DFT results

* Sb2Se3 (Pnma, #62): PBE+D3(BJ) V/N 26.3 Å3/atom [expt.: volume 26.92 Å³/atom (diffraction)]
* ordered ZnS0.8Te0.2 (I-4m2, #119): SevenNet-l3i5 (machine-learned potential) V/N 22.0 Å3/atom
* ZrTa3Si2Ge2 (Fmmm, #69): DFT (PBE) V/N 17.0 Å3/atom
* CuScSe2 (I-42d): PET-OMat-S (machine-learned potential) V/N 24.6 Å3/atom
* La2FeAlO6 (R-3, #148): MACE-MPA-0 (machine-learned potential) (remark: not the ground state) V/N 11.9 Å3/atom
* Ge3As4 (P-43m, #215): DFT (PBE) V/N 24.0 Å3/atom
* LaPd2Sb2 (P4/nmm, #129): DFT (PBE) V/N 23.3 Å3/atom
* HfSn2S4Se2 (Cm, #8): PET-OMAD-S+D3(BJ) (machine-learned potential) V/N 21.8 Å3/atom
* InAlBAs3 (P3m1, #156): DFT (PBE) V/N 22.2 Å3/atom
* LaSbTe (P4/nmm, #129): PET-OMAD-S (machine-learned potential) V/N 31.0 Å3/atom
* InScO3 (C2/m, #12): SevenNet-0 (machine-learned potential) V/N 13.1 Å3/atom
* Mg4H2O5 (P-3m1, #164): PBE+D3(BJ) V/N 8.5 Å3/atom
* TiCoNiSi6 (I4mm, #107): DFT (LDA) V/N 13.6 Å3/atom
* Ga2Al2As3P (Fmm2): GFN1-xTB (tight binding) V/N 22.5 Å3/atom
* tetragonal CsAuI3: DFT (PBE) V/N 44.8 Å3/atom [expt.: volume 41.49 Å³/atom (297 K, diffraction)]
* Al4In2Ga2Te3Se5 (Pm, #6): r²SCAN+D3(BJ) V/N 28.3 Å3/atom
* YSc2N3 (Immm, #71): SevenNet-0 (machine-learned potential) V/N 12.6 Å3/atom
* CoPtNi2Si4 (P21/m, #11): GFN1-xTB (tight binding) (remark: doubtful: it relaxed to a cell whose proportions differ from the given one's by over 8%) V/N 14.0 Å3/atom
* ordered Mg0.5Zn0.5O (P4/mmm, #123): DFT (PBE) V/N 9.9 Å3/atom
* CdAgZn2 (Fm-3m, #225): PET-OMat-S (machine-learned potential) V/N 17.2 Å3/atom
* LuAl3O6 (R-3, #148): DFT (PBE) V/N 9.9 Å3/atom
* Fe5Ni2 (C2/m, #12): MACE-MPA-0 (machine-learned potential) V/N 11.6 Å3/atom
* BAlSb2 (R3m, #160): DFT (PBE) V/N 24.1 Å3/atom
* Cs2InBiBr6 (Fm-3m, #225): DFT (PBE) V/N 42.9 Å3/atom
* Al3In3Ga2N8 (Cm, #8): DFT (PBEsol) V/N 12.5 Å3/atom
* HfTiGe2Si2 (F222, #22): PET-OMat-S (machine-learned potential) V/N 16.2 Å3/atom
* ordered PdGe0.25Si0.75 (Pm, #6): DFT (PBEsol) V/N 14.9 Å3/atom
* rock-salt GaN (Fm-3m, #225): DFT (PBE) V/N 9.8 Å3/atom [expt.: GaN (P63mc): volume 11.52 Å³/atom (diffraction)]
* MgCd3Zn4Se8 (P3m1, #156): PET-MAD-S 1.6 (machine-learned potential) V/N 25.4 Å3/atom
* HfTi2Nb3C3N3 (Cm, #8): DFT (PBEsol) V/N 10.6 Å3/atom
* Fe4Ni (Fmmm, #69): EAM (force field) V/N 11.5 Å3/atom
* Ge3Sn (P3m1): GFN1-xTB (tight binding) V/N 26.2 Å3/atom